First-principles data

BiScRuO6 (space group P-31c) by DFT-r2SCAN -> Ru-site μ_spin magnitude (incl. SOC) 1.31 μB, net μ_spin (SOC) 2.18 μB per formula unit
Zr6RhCu5 (space group Cmmm) by DFT-r2SCAN -> magnetization 0.15 T, Fermi-level spin polarization -13 %
HfZr2Ni2Pd2As4 (space group Pm) by DFT-r2SCAN -> elastic stiffness C11 195 GPa, elastic stiffness C12 100 GPa, elastic stiffness C13 92.5 GPa, elastic stiffness C22 215 GPa, elastic stiffness C23 109 GPa, elastic stiffness C33 242 GPa
Ag6Cu3F14 (space group P3) by DFT-r2SCAN -> magnetization 0.18 T, Fermi-level spin polarization -100 %
Ba2La4As3O2 (space group I4/mmm) by r2SCAN+rVV10 -> elastic stiffness C11 116 GPa, elastic stiffness C12 56.0 GPa, elastic stiffness C13 30.2 GPa, elastic stiffness C33 103 GPa, elastic stiffness C44 22.9 GPa, elastic stiffness C66 41.4 GPa
LaNiPoO6 (space group C2) by r2SCAN+U -> me* (5° from [101]) 1.9 m_e, b-axis electron effective mass 6.8 m_e, me* (6° from [10−1]) 7.0 m_e
SbPO2Cl6 (space group P21/c) by r2SCAN+rVV10 -> formation enthalpy -1.29 eV atom⁻¹
La6Sb2PSe3 (space group C2/m) by r2SCAN+rVV10 -> centroid of the occupied Sb 5p PDOS (EF = 0) -2.33 eV, 3p orbital population per P atom (occupied states) 3.8, centroid of the occupied P 3p PDOS (EF = 0) -2.67 eV, 4p orbital population per Se atom (occupied states) 4.5, centroid of the occupied Se 4p PDOS (EF = 0) -4.21 eV
MgCd7Te8 (space group F-43m) by r2SCAN+rVV10 -> splitting of the top two valence bands 0.00 eV
Sc4Pb2N (space group I4/mmm) by DFT-r2SCAN -> calculated band gap including spin-orbit coupling 0.00 eV
SrScCu10 (space group Pmmm) by DFT-r2SCAN -> Sr 4d PDOS at EF (states/eV/Sr atom) 0.60, Sc 3d PDOS at EF (states/eV/Sc atom) 1.25, Cu 3d PDOS at EF (states/eV/Cu atom) 0.13
Mn4In4Se5S5 (space group Cm) by r2SCAN+rVV10 -> avg. Bader charge (Mn) 1.28 e, avg. Bader charge (In) 1.15 e, avg. Bader charge (Se) -0.80 e, avg. Bader charge (S) -1.15 e
BCl3 (space group P63/m) by r2SCAN+rVV10 -> avg. Bader charge (B) 2.12 e, avg. Bader charge (Cl) -0.71 e
Li3NiCo2O6 (space group C2/m) by r2SCAN+U -> closest Co–O contact distance 1.91 Å, closest Ni–O contact distance 1.91 Å, closest Li–O contact distance 1.98 Å
SrCaCuTe3 (space group Cmcm) by r2SCAN+rVV10 -> total DOS at the Fermi energy calculated with SOC 0.51 per eV per atom
Ba2InO (space group Cmcm) by r2SCAN+rVV10 (remark: elastically unstable) -> crystal density 5.86 g/cm³
Ti8CoCu3 (space group P4/mmm) by DFT-r2SCAN -> highest spin moment in any atom-centred sphere 1.18 μB
Cs2HfI5Cl (space group I4mm) by r2SCAN+rVV10 -> electron DOS effective mass 2.4 m_e, effective DOS Nc (T = 300 K) 9.6e+19 cm^-3, splitting between the lowest and second-lowest conduction bands 0.15 eV, mh* 1.1 m_e, effective hole mass for density of states calculations 2.2 m_e, effective density of states at the valence band edge at room temperature 8.4e+19 cm^-3
Sc2Ti2Sb2N (space group I4/mmm) by DFT-r2SCAN -> formation enthalpy -1.18 eV atom⁻¹
TaNb2Se2S4 (space group P3m1) by r2SCAN+rVV10 -> Ta 5d PDOS at EF (states/eV/Ta atom) 0.75, Nb 4d PDOS at EF (states/eV/Nb atom) 1.14, Se 4p PDOS at EF (states/eV/Se atom) 0.13, S 3p PDOS at EF (states/eV/S atom) 0.13
Pd3Au4Al4 (space group Immm) by DFT-r2SCAN -> density of states at the Fermi energy 0.25 per eV per atom
Ca3Mg5Ag (space group P-62m) by DFT-r2SCAN -> average atomic basin volume of calcium from Bader analysis 17.6 Å3, average atomic basin volume of magnesium from Bader analysis 29.8 Å3, average atomic basin volume of silver from Bader analysis 49.5 Å3
HfGa3Al2 (space group Cmmm) by DFT-r2SCAN -> closest Ga–Al contact distance 2.78 Å, closest Hf–Ga contact distance 2.78 Å
WCoP8 (space group P-31c) by DFT-r2SCAN -> dNN(P–P) 2.24 Å, closest Co–P contact distance 2.25 Å, closest W–P contact distance 2.50 Å
Y4AlSb (space group F-43m) by DFT-r2SCAN -> closest Y–Sb contact distance 3.03 Å, closest Y–Al contact distance 3.13 Å
Cr2RhIr (space group Cmmm) by DFT-r2SCAN -> average atomic basin volume of chromium from Bader analysis 9.9 Å3, average atomic basin volume of rhodium from Bader analysis 16.3 Å3, average atomic basin volume of iridium from Bader analysis 18.3 Å3
C4H4O2 (space group P-1) by r2SCAN+rVV10 -> effective electron mass at 17° to the b* axis 2.5 m_e, electron effective mass along a direction 18° from [100] 7.2 m_e, electron mass 2° off the c-axis 19 m_e
Rh4Zn3Ga (space group I4/mmm) by DFT-r2SCAN -> unscreened intraband plasma energy 6.70 eV, lowest plasmon energy ħω_pl 15.92 eV, solar absorptivity of the opaque material 39 %, VLT (10 nm film) 29 %, energy width ΔE of the hyperbolic window 0.00 eV, average interband dielectric loss factor ε″ over the 800–2500 nm band 13
Sm3Co2Ge3 (space group Cmcm) by DFT-r2SCAN -> average atomic basin volume of samarium from Bader analysis 19.4 Å3, average atomic basin volume of cobalt from Bader analysis 16.5 Å3, average atomic basin volume of germanium from Bader analysis 23.2 Å3
LaMgMnGe2 (space group I-4m2) by DFT-r2SCAN -> ρλ along the worst axis 35.8 ×10⁻¹⁶ Ω m², transport spin polarization Pt -7 %
HoB2 (space group P6/mmm) by DFT-r2SCAN -> atomic volume 11.9 Å³ per atom [experimental value: volume = 11.85 Å³/atom (diffraction)]
Zr2Fe2Ir2GaAl (space group P-4m2), 193Ir Mössbauer parameters by DFT-r2SCAN -> Ir Mössbauer isomer shift with respect to iridium metal 0.84 mm/s